Calculated properties

## B2AsP (space group P-4m2)
PBEsol results
remark: doubtful
mean electronic relative permittivity: 9.686
long-wavelength refractive index (mean over directions): 3.112

## CuLi5O4 (space group P-1)
PBEsol+U+D3(BJ) results
computed band gap: 1.09 eV

## Al5GaAs3Sb3 (space group Pm), neutral Al on the Sb site (Al_Sb) (site 2 of 3), calculated in a cell of 48 atoms
GW (G0W0 from r²SCAN) results
remark: doubtful
computed widest gap near the Fermi level: 0.601 eV
computed gap between filled and empty levels: 0.601 eV

## AlNiHf (space group P-62m), Au on the Ni site (Au_Ni) (6-fold site), 1/9 substitution
HSE06 results
remark: doubtful: it includes the strain energy of another functional's geometry
substitution energy: 0.87 eV

## TiTaMoRu (space group F-43m), W substituting for Mo, 1 in 8
rMS-RPBEl results
density of states within about 0.4 eV of the Fermi level: 0.665 states/eV per atom

## AgTi2Zr3 (space group P4/mmm), (110) surface plane, film thickness 8.7 Å
r2SCAN results
mean distance to the nearest neighbour: 2.882 Å
distance between the film's outermost nuclei: 6.592 Å
shortest distance between two atoms: 2.817 Å

## InCuTeS (space group Cc)
HSE06 results
formation energy: -0.50 eV/atom

## Pd12CuIn3 (space group P4/mmm), Cd substituting for In (site 1 of 2), 1 in 6
r2SCAN results
density of states within about 0.4 eV of the Fermi level: 0.775 states/eV per atom

## MnGa3 (space group P42/mnm)
r2SCAN results
density of states within about 0.4 eV of the Fermi level: 0.175 states/eV per atom
spin polarisation near the Fermi level: -1.33 %
largest spin moment on one atom: 1.185 μB

## TaMo3Se4S2Te2 (space group Cm)
rVV10 results
density of states within about 0.4 eV of the Fermi level: 0.371 states/eV per atom
energy of mixing from TaMo3Se6Te2 and TaMo3S6Te2 in the Cm structure: -0.237 meV/atom

## ordered GaP0.75As0.25 (space group Pm), S on the P site (S_P) (site 5 of 6), 1/12 substitution
PET-OMat-S (machine-learned potential) results
substitution energy: 0.02 eV

## ordered Hf0.5Zr0.5STe, freestanding sheet
LAK results
ionization energy: 5.10 eV

## Al3Cu4W, film with its surfaces parallel to the (110) planes, roughly 8 angstroms thick
r2SCAN results
density of states within about 0.2 eV of the Fermi level: 0.221 states/eV per atom

## Sc3AsSe2 (space group C2/m), (010) surface plane, film thickness 5.7 Å
vdW-DF2 results
density of states within about 0.2 eV of the Fermi level: 0.580 states/eV per atom

## Tl2SiSe3 (space group P-1)
HISS results
computed widest gap near the Fermi level: 2.415 eV
computed gap between filled and empty levels: 2.415 eV
expt.: Tl2SiSe3 (phase not stated): band gap 2.1 eV

## ordered Hf2.5Zr1.5N (space group C2/c), neutral vacant Zr site (Va_Zr) (13-fold site), 40-site supercell, all Δμ = 0 relative to the elemental phases
r2SCAN results
formation energy: 2.85 eV

## Hg3STe2 (space group I-4m2), (100) surface plane, film thickness 4.5 Å
TASK results
electron affinity: 3.79 eV

## ordered MoS0.5Se1.25Te0.25 (space group Pm), neutral Se on the S site (Se_S) (site 2 of 2), 24-site supercell, all Δμ = 0 relative to the elemental phases
rVV10 results
formation energy: 0.53 eV

## Hf4Pd (space group I4/mmm), Mo substituting for Hf (13-fold site), 1 in 20
r2SCAN results
lattice constant a: 3.168 Å
lattice constant c: 20.18 Å
mean distance from the doped site to its 13 nearest neighbours: 3.085 Å
change in volume per atom: -1.425 %

## Ba3SiCl2 (space group Immm), (100) surface plane, film thickness 9.4 Å
r2SCAN results
surface energy: 0.54 J/m2

## Pb2Cd3BaSr2Te8 (space group C2/m)
r2SCAN results
formation energy: -0.98 eV/atom

## ordered Ba0.5Sr0.5Al2S4 (space group C222)
GW (G0W0 from PBE) results
computed band gap: 5.17 eV

## AgAlS2 (space group Pna21)
HSE06 results
volume: 21.5 Å³/atom
expt.: AgAlS2 (P3m1): volume 18.14 Å³/atom (diffraction)

## AuCaSrN (space group Cmcm)
r2SCAN results
lattice constant a: 3.704 Å
lattice constant b: 18.95 Å
lattice constant c: 4.941 Å
density: 6.487 g/cm³
mean distance to the nearest neighbour: 2.587 Å
shortest distance between two atoms: 2.426 Å